Simulation summary

In experiments on unstrained MgGeO3 (C2/c), the volume is 10.88 Å³/atom (293 K, diffraction). MACE-MPA-0 (machine-learned potential) predicts that perovskite MgGeO3 (uniaxially strained by -1.5% along [001]) has a V/N of 9.4 Å^3/atom.
Measurements on InN (P63mc) find a volume of 15.39 Å³/atom (diffraction). GFN1-xTB (tight binding) predicts that rock-salt InN has a V/N of 14.4 Å^3/atom.
Experiment gives unstrained ZrP2 (Pnma) a volume of 16.69 Å³/atom (diffraction). DFT-PBE predicts that ZrP2 (Pnma, no. 62) (uniaxially strained by +3% along [010]) has a V/N of 17.1 Å^3/atom.
In the lab, unstrained SbI3 (R-3) shows a volume of 42.20 Å³/atom (diffraction). PBE+D3(BJ) predicts that rhombohedral SbI3 (R-3) (+0.5% biaxial strain in the (0001) plane) has a V/N of 40.7 Å^3/atom.
Experiment gives GaP (F-43m) a volume of 20.24 Å³/atom (diffraction). GFN1-xTB (tight binding) gives GaP (P6_3/mmc, no. 194) (remark: doubtful: it relaxed to a cell whose proportions differ from the given one's by over 8%) a V/N of 30.7 Å^3/atom.
Experiment gives V (Im-3m) a volume of 13.78 Å³/atom (diffraction). WC gives hcp V (P63/mmc) a V/N of 13.5 Å^3/atom.
Experimentally, unstrained Li2RhGa (F-43m) has a volume of 13.72 Å³/atom (diffraction). PET-OMat-S (machine-learned potential) gives Li2RhGa (F-43m, no. 216) ((001) plane strained biaxially by -3%) a V/N of 13.3 Å^3/atom.
Experiment gives unstrained BaTe (Fm-3m) a volume of 42.62 Å³/atom (diffraction). DFT-PBEsol gives rock-salt BaTe (Fm-3m) (-3% uniaxial strain along [111]) a V/N of 41.9 Å^3/atom.
PET-OMat-S (machine-learned potential) predicts that HfSi2O6 (C222, no. 21) (at p = 12 GPa) has a V/N of 15.0 Å^3/atom.
In experiments on CaSb2O6 (P-31m), the volume is 13.27 Å³/atom (294 K, diffraction). SevenNet-0 (machine-learned potential) predicts that PbSb2O6-type CaSb2O6 has a V/N of 13.9 Å^3/atom.
DFT-PBE predicts that AgSe3 (P4/mmm, no. 123) has a V/N of 23.9 Å^3/atom.
DFT-PBEsol predicts that CaI2 (Pnnm, no. 58) (uniaxially strained by +1.6% along [010]) has a V/N of 39.9 Å^3/atom.
DFT-PBEsol gives HgPb2Sn (Cm) a V/N of 27.5 Å^3/atom.
PET-MAD-S 1.6 (machine-learned potential) predicts that LaY4N5 (R-3m, no. 166) ((0001) plane strained biaxially by +1%) has a V/N of 15.6 Å^3/atom.
EAM (force field) predicts that CuCoNi2 (R-3m, no. 166) has a V/N of 11.2 Å^3/atom.
LAK predicts that HfTaSi2 (R-3m, no. 166) (uniaxially strained by +2% along [11-20]) has a V/N of 18.4 Å^3/atom.
DFT (LDA) gives Sc2PCl (Fmmm, no. 69) (at p = 3 GPa) a V/N of 17.9 Å^3/atom.
DFT (r2SCAN) gives B2 YCu a V/N of 20.8 Å^3/atom.
PET-OMat-S (machine-learned potential) gives Li3MoI6 (Fm-3m, no. 225) (at p = 15 GPa) a V/N of 25.9 Å^3/atom.
MACE-MPA-0 (machine-learned potential) predicts that Ba2MgIrO6 (Fm-3m, no. 225) has a V/N of 13.8 Å^3/atom.
DFT-PBEsol predicts that TiSiC2 (P63mc) has a V/N of 11.6 Å^3/atom.
DFT-PBEsol predicts that TaCuAl10 (R-3) has a V/N of 15.7 Å^3/atom.
In experiments on PbTiO3 (P4mm), the volume is 12.68 Å³/atom (298 K, diffraction). DFT-PBEsol gives PbTiO3 (Amm2, no. 38) a V/N of 12.3 Å^3/atom.
Experiment gives KBr (Fm-3m) a volume of 35.94 Å³/atom (diffraction). BLYP predicts that KBr (F-43m, no. 216) has a V/N of 53.9 Å^3/atom.